GGA-PBE gives a (11-20)-oriented surface of CuAl7 (space group R-3m) (thickness t = 4.3 Å) a work function φ of 4.23 eV. GGA-PBEsol gives a (11-20)-oriented surface of B2PSb (space group P3m1) (thickness t = 5.2 Å) (remark: doubtful: it includes the strain energy of another functional's geometry) a specific surface energy of 1.14 J/m². MACE-MPA-0 (machine-learned potential) predicts that a (101)-oriented surface of Pt2Si (space group I4/mmm) (thickness t = 13.1 Å) (remark: doubtful) has a specific surface energy of 1.38 J/m². LAK predicts that rock-salt NaBr (space group Fm-3m) has a volume of 26.2 Å³ per atom. Measurements on it find a volume of 26.65 Å³/atom (305 K, diffraction). GGA-PBEsol predicts that a (001)-oriented surface of BaSi (space group Cmcm) (thickness t = 10.2 Å) has a D(E) averaged from about 0.2 eV below to about 0.2 eV above EF of 0.781 states/eV per atom. GGA-PBE predicts that Al3InO6 (space group Pc) has a volume of 9.5 Å³ per atom. LAK gives a (10-10)-oriented surface of B4 MgS (thickness t = 7.0 Å) an ionization potential (IP) of 6.64 eV. r²SCANh gives a Ga dopant on a Ge site (GaGe) in GeSSe (space group C2) (1 out of 12) a theoretical widest DOS gap near the Fermi level EF of 2.227 eV and a theoretical energy gap between occupied and unoccupied states of 0.000 eV. GGA-PBEsol predicts that the (100) surface of MnP-type NiSi (space group Pnma) (5.1 Å film) has an avg. NN distance rNN of 2.259 Å, a z_max − z_min of the slab's atomic positions of 4.104 Å and a closest atom–atom distance of 2.244 Å. GGA-PBE predicts that the (100) surface of SrCu2O3 (space group Pmmn) (6.0 Å film) has an avg. NN distance rNN of 2.020 Å, a z_max − z_min of the slab's atomic positions of 4.106 Å and a closest atom–atom distance of 1.872 Å. rev-vdW-DF2 predicts that a sheet of α-SnSe (space group Pnma) (2 layers) has an ionization potential (IP) of 4.53 eV. In experiments on SnSe (orthorhombic (GeS-type, Pnma)), the ionisation energy is 4.92 eV ((100) face, XPS secondary cut-off). GGA-PBEsol gives a P dopant on a S site (PS) in a sheet of WSSe (1 out of 12) (remark: doubtful) an ionization potential (IP) of 5.68 eV.